Simulation summary

## TlTaO4 (space group P2/c)
HSE results
calculated band gap Eg: 3.64 eV

## cubic CsH (space group Fm-3m, no. 225), in the unit cell of RbH
GGA-PBEsol results
calculated band gap Eg: 1.78 eV

## trigonal SrPbV2O8 (space group P-3, no. 147)
MVS results
calculated band gap Eg: 3.28 eV

## rhombohedral GaAsO3 (space group R3m, no. 160)
r²SCAN results
calculated band gap Eg: 3.41 eV

## monoclinic P2O3 (space group P2_1/m, no. 11)
TASK results
calculated band gap Eg: 4.47 eV

## rosiaite (PbSb2O6), (0001) biaxial strain, ε = -1.5%
r²SCAN results
calculated band gap Eg: 2.77 eV
measured: PbSb2O6 (P-31m): optical gap = 3.54 eV (taking the edge as indirect, at an unstated temperature, by diffuse reflectance, on a powder)

## tetragonal YZrPt2 (space group P4/mmm, no. 123)
HSE12s results
calculated band gap Eg: 0.00 eV

## B2 CoFe
HSE12s results
calculated band gap Eg: 0.00 eV
measured: CoFe (phase not stated): band gap = 0 eV (metallic, no gap)

## tetragonal NbMo8 (space group I4/mmm, no. 139), (001) biaxial strain, ε = -1%
HSE results
calculated band gap Eg: 0.00 eV

## triclinic C22H24S2 (space group P-1, no. 2)
Hartree-Fock results
calculated band gap Eg: 8.64 eV

## MoNb2Si3Ge3 (space group C2)
GGA-PBEsol results
calculated band gap Eg: 0.00 eV

## rhombohedral Cd3Zn5Te8 (space group R3m, no. 160), pressure: 6 GPa
r²SCAN results
calculated band gap Eg: 1.57 eV

## rhombohedral Lu2SnSe (space group R-3m, no. 166)
HISS results
calculated band gap Eg: 0.00 eV

## orthorhombic CrFePt2 (space group Pmm2, no. 25)
GGA-PBEsol results
remark: not the ground state; doubtful
calculated band gap Eg: 0.00 eV

## orthorhombic TiTaMo5 (space group Fmm2, no. 42)
r²SCAN results
calculated band gap Eg: 0.00 eV

## tetragonal Sr2CuSeO6 (space group I4/m, no. 87)
LDA results
remark: doubtful: the run may have ended in a false, metastable or unconverged electronic or spin state
calculated band gap Eg: 0.00 eV